bixbyite lutetium oxide; rev-vdW-DF2; rigidity modulus μ of the isotropic aggregate 70.5 GPa; E_iso 185 GPa; Poisson's ratio of a randomly oriented polycrystal 0.310; single-crystal elastic constant C11 241 GPa; single-crystal elastic constant C12 122 GPa; single-crystal elastic constant C13 122 GPa; vs lab value: shear modulus 69.31 GPa (Mn2O3 type, polycrystal, 293 K, 96% dense, resonance), Young's modulus 178 GPa (ceramic), Poisson's ratio 0.287 (293 K)
SeO2 (selenium dioxide) in #135; r2SCAN+D3; a-axis lattice constant 8.329 Å; lattice parameter c 5.073 Å; vs lab value: a = 8.353, c = 5.051 Å (tetragonal)
CdSb (cadmium antimonide) in #61; SCAN; average volume per atom 28.7 Å3/atom; vs lab value: volume 28.46 Å³/atom (diffraction)
Na1 O10 Te4 Y1 in #133; r2SCAN, corrected for spin-orbit coupling; theoretical band gap Eg 3.70 eV
La1 Os4 Sb12 in #204; r2SCAN0; formation energy per atom -0.39 eV/atom
alpha-cesium chloride in #221; vdW-DF2; single-crystal elastic constant C33 36.0 GPa; single-crystal elastic constant C44 8.1 GPa; single-crystal elastic constant C66 8.1 GPa; vs lab value: C44 8.04 GPa (CsCl type, single crystal, 298 K, adiabatic)
fluorite-type lutetium dihydride; r2SCAN0; formation energy per atom -0.78 eV/atom; vs lab value: formation enthalpy -0.716 eV/atom (from dissociation pressures)
CsYTe3O8 in R-3; optB86b-vdW; formation energy per atom -1.83 eV/atom